First-principles data

BaLaNi2Bi2 (#164) by SevenNet-0 (machine-learned potential) -> volume 28 Å³ per atom
SrZn2P4 (#139) by LAK (remark: doubtful: it includes the strain energy of another functional's geometry) -> formation energy -0.3 eV per atom
Li (Im-3m), +1.2% uniaxial strain along [001] by PET-OMAD-S (machine-learned potential) -> volume 20 Å³ per atom; vs observed: unstrained Li (Im-3m): volume 21.61 Å³/atom (293 K, diffraction)
NaHg2GaTe4 (#121) by r2SCAN -> calculated smallest direct gap 0.450 eV
HgZn5S3Se3 (#156) by PBEsol -> bulk modulus 68 GPa
NbGaF6 (#149) by rMS-RPBEl -> hole mass (harmonic mean over directions) 1.558 m_e
Ba2Mg2Al5Ga (#21) by r2SCAN -> density 3.507 g/cm³, mean distance to the nearest neighbour 2.899 Å, lattice constant a 6.537 Å, lattice constant b 11.70 Å, lattice constant c 6.536 Å, mean distance from Ga to its 4 nearest neighbours 2.792 Å
HgCd3Te4 (#38) by HSE06 (remark: without LO-TO splitting) -> highest zone-center phonon 142 cm⁻¹